{"formula": "paraelectric antimony sulfoiodide", "sg": "Pnma", "xc": "rev-vdW-DF2", "bulk modulus [GPa]": 20}
{"formula": "BaHo2CuO5", "sg": "Pnma", "xc": "revPBE+D3", "remark": "4f levels left out", "theoretical band gap E_g [eV]": 0.88}
{"formula": "rhombohedral B4C", "sg": "R-3m", "xc": "SCAN", "second-order elastic constant C33 [GPa]": 556, "second-order elastic constant C44 [GPa]": 158, "second-order elastic constant C66 [GPa]": 209}
{"formula": "GdCOB (Ca4GdO(BO3)3)", "sg": "Cm", "xc": "r2SCANh", "enthalpy of formation [eV/atom]": -3.23}
{"formula": "α-K2Hg3Sn2S8", "experiment": "band gap 2.4 eV (α, orthorhombic)", "xc": "PBE0", "theoretical band gap E_g [eV]": 3.09}
{"formula": "2H-gallium(II) sulfide", "experiment": "C33 35.8 GPa (β, single crystal, Brillouin scattering), C44 9.96 GPa, C66 44.3 GPa (Brillouin scattering by Polian et al.)", "xc": "OFR2", "second-order elastic constant C33 [GPa]": 16.5, "second-order elastic constant C44 [GPa]": 6.1, "second-order elastic constant C66 [GPa]": 42.8}
{"formula": "iron manganese silicide Fe2MnSi", "sg": "Fm-3m", "xc": "LDA", "enthalpy of formation [eV/atom]": -0.33}
{"formula": "LaVI5O16", "sg": "P21/c", "xc": "BLYP", "enthalpy of formation [eV/atom]": -0.90}